Within DFT (LDA), InP (at 6 GPa) is found to have a hole effective mass (harmonic mean over directions) of 0.158 m_0, a G_Hill of 32.60 GPa, a Hill Young's modulus EH of 87.95 GPa, a single-crystal elastic constant C11 of 124.0 GPa and a single-crystal elastic constant C12 of 83.76 GPa. When InP (F-43m) at ambient pressure is measured, the hole mass is 0.4 m_e (averaged), the Young's modulus is 89 GPa, the C11 is 101.1 GPa and the C12 is 56.1 GPa (298 K). When InP (zincblende, F-43m) at ambient pressure is measured, the shear modulus is 36.5 GPa (isotropic polycrystal average).